Computed values

DFT (r2SCAN) run on Ni31Ir (I4/mmm) finished: V/N = 10.7 A^3/atom
DFT-PBEsol run on Sc2Mg (Cmcm) finished: shear modulus of elasticity = 25 GPa, elastic modulus = 64 GPa
r²SCANh run on KCu3Te2 (C2/m) finished: V/N = 23.6 A^3/atom [expt.: volume 23.66 Å³/atom (diffraction)]
DFT (r2SCAN) run on Sc2TiN (Immm) finished: V/N = 17.0 A^3/atom
DFT (r2SCAN) run on HgAl2Se4 (Fd-3m), (110) facet (remark: may be polar) finished: surface energy per unit area = 0.39 J/m2
DFT (r2SCAN) run on TmAuGa2 (Cmcm), (112) surface finished: vacuum work function = 4.02 eV
DFT (r2SCAN) run on Heusler Ni2ZrAl finished: enthalpy of formation = -0.61 eV/atom
r²SCAN+rVV10 run on tetrafluoroammonium tetrafluoroborate (Pbcm), neutral vacancy on the boron sublattice finished: change in total supercell magnetisation on introducing a vacancy = 1 μ_B